DFT results

* Pt$_8$Al in I4/mmm: DFT-r2SCAN computed VBM–CBM gap 0.00 eV
* Ca6N2Te3 in I4/mmm: DFT-HSE06 computed VBM–CBM gap 2.02 eV
* zirconium sesquioxide in Pnma: DFT-HSE06 computed VBM–CBM gap 0.67 eV
* CuTi$_4$N$_3$ in P6$_3$/mmc: DFT-r2SCAN computed VBM–CBM gap 0.00 eV
* HfCu$_2$Zn$_5$ in Immm: DFT-r2SCAN computed VBM–CBM gap 0.00 eV
* Ti$_3$V$_2$W(PO$_4$)$_6$ in R3: DFT-HSE06 computed VBM–CBM gap 1.08 eV
* Ti$_3$Zn$_2$In in P4/mmm: DFT-r2SCAN computed VBM–CBM gap 0.00 eV
* Mn$_2$SnF$_6$ in C2/m: DFT-HSE06 computed VBM–CBM gap 4.11 eV
* 8H perovskite NaBa$_4$Ru$_3$O$_{12}$: DFT-HSE06 computed VBM–CBM gap 2.30 eV
* Zr3Pd12Ag in P4/mmm: DFT-r2SCAN computed VBM–CBM gap 0.00 eV
* Ga$_5$P$_3$Se$_2$S in Pmm2: DFT-HSE06 computed VBM–CBM gap 2.35 eV
* C11H12FIN4O3 in P1: DFT-HSE06 computed VBM–CBM gap 3.86 eV
* TaRh$_2$ in I4$_1$/amd: DFT-r2SCAN computed VBM–CBM gap 0.00 eV
* InAl2Sb3 in Cc: GW (G0W0 from r2SCAN) computed VBM–CBM gap 1.77 eV
* Sc$_6$AlSn$_2$ in P$\bar{6}$2m: DFT-r2SCAN computed VBM–CBM gap 0.00 eV
* InSb$_2$S$_4$Cl in C2/m: DFT-HSE06 computed VBM–CBM gap 2.20 eV [experiment: band gap = 1.8 eV (UV-vis diffuse reflectance)]